Calculated properties

Calculations on tetragonal MoNi<sub>2</sub>Cu [P4/mmm] with MS-B86bl yield a calculated band gap E<sub>g</sub> of 0.0 eV. Calculations on monoclinic NbOI<sub>2</sub> [C2/m] with r2SCAN+rVV10 (remark: doubtful: it includes the strain energy of another functional's geometry) yield an E<sub>f</sub> of -1.6 eV atom⁻¹. Calculations on hexagonal Mo<sub>2</sub>W<sub>3</sub>N<sub>5</sub> [P-6m2] with LDA yield a density of states within about 0.2 eV of the Fermi energy of 0.569 states/eV per atom. Calculations on trigonal RbLiHgF<sub>6</sub> [P312] with HSEsol yield a calculated band gap E<sub>g</sub> of 0.0 eV. With rigid-ion Morse (force field), we obtain for tetragonal GeO<sub>2</sub> a V/N of 9 A^3/atom. When it is measured, the volume is 9.26 Å³/atom (diffraction). With GGA-PBEsol, we obtain for rhombohedral LaPdGaZn [R3m] an elastic-constant Debye temperature T<sub>D</sub> of 230.9 K. Calculations on orthorhombic KCaClBr<sub>2</sub> [Cmcm] with PET-OMat-S (machine-learned potential) yield a V/N of 32 A^3/atom. Calculations on trigonal HfZrRuN<sub>3</sub> [P3m1] with GGA-PBEsol yield a lowest q = 0 optical phonon frequency ν<sub>opt</sub> (minus sign if imaginary) of 114.8 cm⁻¹. Calculations on orthorhombic Rb<sub>2</sub>TlI<sub>3</sub> [Immm] (+0.75% biaxial strain in the (001) plane) with evGW0@r2SCAN yield a calculated smallest valence-to-conduction band gap at the same k-point of 5.711 eV. With r²SCAN, we obtain for gamma-CsPbI<sub>3</sub> (-2.4% uniaxial strain along [100], other dimensions held) (remark: without LO-TO splitting) a highest Γ-point phonon frequency of 117 cm⁻¹. Calculations on tetragonal CaLa [P4/nmm] with LDA yield an E<sub>f</sub> of 0.0 eV atom⁻¹. With r2SCAN+D3(BJ), we obtain for BiSAt [P21/m] (+4.5% uniaxial strain along [100], other dimensions held) a calculated smallest valence-to-conduction band gap at the same k-point of 1.887 eV.